zinc-blende ZnS in F-43m; BEEF-vdW (remark: without LO-TO splitting); highest Γ-point phonon frequency: 252 cm^-1; vs experimental value: highest zone-centre phonon 277.5 cm⁻¹ (16 K, Raman scattering)
manganese metasilicate clinopyroxene; optB88-vdW; bulk elastic modulus: 85 GPa; vs experimental value: bulk modulus 102 GPa (clinopyroxene P21/c)
FeAl₂O₄ (iron(II) aluminate) in Fd3̄m, cubic; r²SCAN; atomic volume: 9.6 Å³ per atom; vs experimental value: volume 9.69 Å³/atom (diffraction)
beta-magnesium molybdate in C2/m, monoclinic; optB88-vdW; E_f: -2.56 eV per atom; vs experimental value: formation enthalpy -329.9 kcal/mol (298 K)
NaNO₂ (sodium nitrite) in Imm2, orthorhombic; HSE; computed energy band gap: 4.52 eV; vs experimental value: optical gap 3.14 eV (293 K)
beta-iron(II) sulfate; vdW-DF-cx (remark: in its own antiferromagnetic order); magnetic moment: 0.00 μB/atom
rhombohedral boron carbide in R3̄m, rhombohedral; GGA-PBE; G_iso: 176 GPa; polycrystalline Young's modulus E: 420 GPa; isotropic Poisson's ratio: 0.191; elastic stiffness c11: 498 GPa; elastic stiffness c12: 114 GPa; elastic stiffness c13: 73.2 GPa; vs experimental value: shear modulus 187 GPa (ceramic), Young's modulus 450 GPa (technical ceramic), Poisson's ratio 0.21 (298 K, approximate value)
K4Ge(P2S6)2 in C2/c, on the r2SCAN+rVV10 structure; G0W0 from HSE06; computed energy band gap: 4.18 eV; vs experimental value: K4Ge(P2S6)2 (monoclinic): band gap 3.0 eV (single crystal)